{"formula": "scheelite-type YCrO₄", "xc": "HSE06", "theoretical energy band gap [eV]": 1.91}
{"formula": "HgZn₂BeSe₄", "sg": "I-42m", "xc": "HSE06", "theoretical energy band gap [eV]": 2.13}
{"formula": "Na₂LiTaNb₂O₆", "sg": "P-6m2", "xc": "HSE06", "theoretical energy band gap [eV]": 2.19}
{"formula": "Fe2Ru2AlSi3", "sg": "Pn-3m", "xc": "r2SCAN", "theoretical energy band gap [eV]": 0.00}
{"formula": "BaPb₂", "sg": "R-3m", "xc": "r2SCAN", "theoretical energy band gap [eV]": 0.00}
{"formula": "Co₂Al₄O₉", "sg": "C2/m", "xc": "r2SCAN", "theoretical energy band gap [eV]": 1.83}
{"formula": "LaAlN₂", "sg": "P3₁21", "xc": "r2SCAN", "theoretical energy band gap [eV]": 2.91}
{"formula": "Rb2GaAlSn4", "sg": "Cc", "xc": "HSE06", "theoretical energy band gap [eV]": 0.62}
{"formula": "hexagonal InGaO₃", "xc": "r2SCAN", "theoretical energy band gap [eV]": 2.22, "expt.": "InGaO3 (β-Ga2O3 type, C2/m): band gap 3.3 eV (approximate)"}
{"formula": "Li₂Ge₂S₅", "sg": "Pmm2", "xc": "DD-r2SCANH with spin-orbit coupling", "theoretical energy band gap [eV]": 2.84}
{"formula": "Bi₄Ti₃O₁₂", "sg": "R-3", "xc": "DD-RSH-CAM with spin-orbit coupling", "theoretical energy band gap [eV]": 3.72, "expt.": "Bi4Ti3O12 (phase not stated): band gap 3.1 eV"}
{"formula": "Si16BC14N", "sg": "Pmm2", "xc": "r2SCAN", "theoretical energy band gap [eV]": 1.08}
{"formula": "YZnAl", "sg": "P63/mmc", "xc": "r2SCAN", "theoretical energy band gap [eV]": 0.00}
{"formula": "Ta₂SiO₆", "sg": "P4₂/mnm", "xc": "r2SCAN", "theoretical energy band gap [eV]": 0.74}
{"formula": "CrF2", "sg": "P42/mnm", "xc": "HSE06", "theoretical energy band gap [eV]": 3.88}
{"formula": "HgSiF6", "sg": "R-3", "xc": "DD-r2SCANH with spin-orbit coupling", "theoretical energy band gap [eV]": 8.30}
{"formula": "K₂AgAuS₂", "sg": "C2/m", "xc": "r2SCANh", "theoretical energy band gap [eV]": 3.30}
{"formula": "YTiO₃", "sg": "P-1", "xc": "r2SCAN+U", "theoretical energy band gap [eV]": 1.63, "expt.": "YTiO3 (orthorhombic perovskite, Pnma): band gap 1.0 eV (Mott gap)"}
{"formula": "La2Pt2O7", "sg": "Fd-3m", "xc": "r2SCAN", "theoretical energy band gap [eV]": 1.15}
{"formula": "Pd3Se2", "sg": "R32", "xc": "r2SCAN", "theoretical energy band gap [eV]": 0.00}
{"formula": "ZnCo3S4", "sg": "I-42m", "xc": "HSE06", "theoretical energy band gap [eV]": 2.46}
{"formula": "KNaLiAs", "sg": "Pmn2₁", "xc": "HSE06", "theoretical energy band gap [eV]": 0.95}
{"formula": "Hf₄CN₃", "sg": "Cmmm", "xc": "r2SCAN", "theoretical energy band gap [eV]": 0.00}
{"formula": "SnSb₂F₁₂", "sg": "Pa-3", "xc": "HSE06+D3", "theoretical energy band gap [eV]": 5.81}
{"formula": "Y₃Bi₂Te", "sg": "Immm", "xc": "r2SCAN+rVV10", "theoretical energy band gap [eV]": 0.00}
{"formula": "Lu2HgS4", "sg": "Fd-3m", "xc": "r2SCAN", "theoretical energy band gap [eV]": 0.63}
{"formula": "GdRu₂Sb", "sg": "Fm-3m", "xc": "r2SCAN", "theoretical energy band gap [eV]": 0.00}
{"formula": "Be₅Si₂N₆", "sg": "C222", "xc": "HSE06", "theoretical energy band gap [eV]": 4.43}
{"formula": "GeSb₄S₇", "sg": "P-3m1", "xc": "HSE06+D3", "theoretical energy band gap [eV]": 0.61}
{"formula": "ZnGa₂GeN₄", "sg": "I-4", "xc": "DD-r2SCANH with spin-orbit coupling", "theoretical energy band gap [eV]": 3.29, "expt.": "ZnGa2GeN4 (alloy, P63mc): band gap 3.02 eV"}
{"formula": "BaGeTeO₆", "sg": "P312", "xc": "HSE06", "theoretical energy band gap [eV]": 5.03}
{"formula": "RuOsP₈", "sg": "P-31c", "xc": "HSE06", "theoretical energy band gap [eV]": 0.39}